Simulation summary

Task: estimate the DFT (PBEsol) result for MgMn4ZnSe6 [Amm2].
Answer: E_f -0.4 eV per atom

Task: estimate the hybrid DFT (HSE06) result for a Ti(W) center in WB2 [R-3m] (25% Ti-doped).
Answer: mean density of states in a window of roughly ±0.4 eV centred on EF 0.209 states/eV per atom

Q: What does SevenNet-0 (machine-learned potential) give for ZnPb3S3Se [Amm2]?
A: The volume is 26 Å³/atom.

Task: estimate the r2SCAN+rVV10+SOC result for a Bi(Na)× center (site 2 of 2) in Na4Ag2SbBi [Amm2] (32-site supercell, all Δμ = 0 relative to the elemental phases) (remark: doubtful: it includes the strain energy of another functional's geometry).
Answer: E_f 1.4 eV

Q: What does DFT (r2SCAN) give for a V(Hf)× center (12-fold site) in Hf3Ni4Si4 [Immm] (33 atoms per supercell)?
A: The average outward relaxation of the first-neighbor shell around the defect is -0.039 Å and the largest host-atom relaxation distance is 0.149 Å.

Task: estimate the hybrid DFT (HSE06) result for HfZrMoO6 [Cm].
Answer: net magnetic moment μ 0.2 Bohr magnetons per atom

When undoped Cu2HgSnS4 (I-42m) is measured, the band gap is 0.9 eV (powder, diffuse reflectance).
Q: What does r2SCAN0 give for a Pb(Hg) center in stannite Cu2HgSnS4 (site fraction 1/4)?
A: The theoretical largest eigenvalue gap in the neighborhood of the Fermi level is 1.536 eV and the theoretical gap between the highest occupied and lowest unoccupied levels is 1.536 eV.

Task: estimate the DFT (r2SCAN) result for the (11-20) surface of Mg2Cd3S3Se2 [R3m] (6.2 Å film).
Answer: IP 6.0 eV

Task: estimate the DFT (r2SCAN) result for an Ir(Ga)× center (site 1 of 3) in Y2RuIr3Ga4 [P-4m2] (30 atoms per supercell).
Answer: average outward relaxation of the first-neighbor shell around the defect 0.057 Å and largest host-atom relaxation distance 0.064 Å

Task: estimate the DFT (r2SCAN) result for RhAuGa3 (110) [C2/m] (4.4 Å thick film) (remark: doubtful: the cells may differ in a second way, such as a distortion that only some of them made, so their differences needn't come from the stated change).
Answer: γ_surf 0.9 J/m2

Task: estimate the HISS result for MgNb2S4 (001) [Pnnm] (6.7 Å thick film) (remark: doubtful: it includes the strain energy of another functional's geometry).
Answer: γ_surf 1.6 J/m2

Q: What does rVV10 give for ZrFe4SiGe [Cmmm] (remark: doubtful: it includes the strain energy of another functional's geometry)?
A: The ZrFe4Si2–ZrFe4Ge2 mixing energy (P42/mnm endmembers as reference) is 2.845 meV per atom.